Compound & Symmetry & System & Method & Remark & Cell volume per atom [A^3/atom] & measured \\
\hline
InAlTe2 & Cm & - & r²SCAN & - & 33 & - \\
hexagonal URhAl & No. 189 & uniaxially strained by +1.5% along [0001] & r²SCAN & - & 19 & unstrained URhAl (P-62m): volume = 18.79 Å³/atom (diffraction) \\
α2-Ti$_3$Al & - & - & HISS & - & 16 & volume = 16.72 Å³/atom (300 K, diffraction) \\
monoclinic Co$_2$Pt$_3$Ni$_2$ & No. 8 & - & EAM (force field) & - & 12 & - \\
vacancy-ordered double perovskite Cs$_2$SnCl$_6$ & - & - & BLYP & - & 37 & volume = 30.78 Å³/atom (diffraction) \\
orthorhombic PdSn$_3$ & No. 59 & under biaxial strain of +1% in the (001) plane & MACE-MPA-0 (machine-learned potential) & - & 24 & unstrained PdSn3 (Cmce): volume = 22.45 Å³/atom (diffraction) \\
tetragonal MnZn$_4$Cd$_2$ & No. 139 & - & r²SCAN & not the ground state & 18 & - \\
monoclinic Sc$_2$CoSnGe & No. 12 & - & HSE06 & - & 18 & - \\
orthorhombic Fe$_3$Al$_2$ & No. 43 & under biaxial strain of -2.4% in the (010) plane & PET-OMat-S (machine-learned potential) & - & 12 & - \\
L21 MnRu$_2$Sb & - & - & LDA & - & 14 & - \\
orthorhombic InGaPAs & No. 25 & under biaxial strain of -1.6% in the (001) plane & HSE06 & - & 24 & - \\
tetragonal TiNbN$_2$ & No. 123 & under biaxial strain of -1.6% in the (001) plane & PET-MAD-S 1.6 (machine-learned potential) & - & 10 & - \\
Ta3W13 & Amm2 & -2% uniaxial strain along [010] & PBEsol & - & 16 & - \\
rhombohedral CaCrH$_6$ & No. 148 & - & LDA & doubtful: it relaxed to a cell whose proportions differ from the given one's by over 8% & 7 & - \\
Zr2Sn2S7Se & Cm & - & PBEsol & - & 23 & - \\
monoclinic Co$_2$P$_2$O$_7$ & No. 14 & - & r²SCAN & - & 11 & volume = 10.72 Å³/atom (293 K, diffraction) \\
rhombohedral Ti$_3$PtS$_8$ & No. 166 & at 1.5 GPa & PET-MAD-S 1.6+D3(BJ) (machine-learned potential) & - & 19 & - \\
Ni3AuSe & Pm-3m & - & r²SCAN & - & 16 & - \\
scheelite-type SrMoO4 & I41/a & at 8 GPa & HSE06 & - & 13 & SrMoO4 (I41/a) at ambient pressure: volume = 14.71 Å³/atom (diffraction) \\
orthorhombic TaTi$_3$Co$_{12}$ & No. 71 & - & EAM (force field) & doubtful: it relaxed to a cell whose proportions differ from the given one's by over 8% & 13 & - \\
rhombohedral MnFe$_3$ & No. 166 & - & PBEsol & - & 11 & - \\
tetragonal AuCu$_2$Hg & No. 119 & - & BEEF-vdW & - & 17 & - \\
NiAs-type NbS & No. 194 & at 2.5 GPa & PET-MAD-S 1.6 (machine-learned potential) & - & 15 & NbS (P63/mmc) at ambient pressure: volume = 15.42 Å³/atom (diffraction) \\
orthorhombic Tb$_3$ZrP$_4$ & No. 65 & - & HSE06 & - & 22 & - \\